How well do first-principles methods describe C7H5Cl5OTi (P-1)?

Volume. Calculations give 15.03 Å³/atom with r2SCAN+rVV10. Experiment gives 15.56 Å³/atom (123 K, diffraction).